Simulation summary

DFT-PBEsol predicts that the neutral point defect V(N) (site 6 of 6) in GaAl3N3P (space group Cm) (32-atom host supercell, chemical potentials taken from the elemental phases) has an E_f of 4.6 eV.
DFT-r2SCAN predicts that the point defect Cl(B) in tungsten monoboride (WB) (space group C2/c) (1 in every 14 substituted) has a ΔE_sub of 7.0 eV.
DFT-r2SCAN predicts that GaAl2P2Sb (100) (space group I-4m2) (8.0 Å slab) has a γ_surf of 0.8 J/m2.
r2SCAN+D3(BJ) predicts that Ti2NbGe6 (001) (space group C222) (6.7 Å slab) has a workfunction of 4.2 eV.
DFT-PBEsol gives a slab model of the (100) surface of RhCo2Pt (around 7 angstroms thick, outermost cobalt swapped out for aluminum) a net magnetization of 0.5 μB per atom.
DFT-r2SCAN gives Sr2CuO2Br (space group R-3m) a unit-cell edge length a of 4.043 angstrom and a length of lattice vector c of 28.32 angstrom. In experiments on it, a = 4.024, c = 28.511 Å (diffraction).
WC gives MgAu8Al2 (space group C2/m) (remark: doubtful: it includes the strain energy of another functional's geometry) an E_form of -0.3 eV atom⁻¹.
r2SCAN-L gives Cl substituting for N in BaPdN (space group P42/mmc) (1 in 8) a near-Fermi-level density of states (DOS, window half-width ≈ 0.4 eV) of 0.471 states/eV per atom.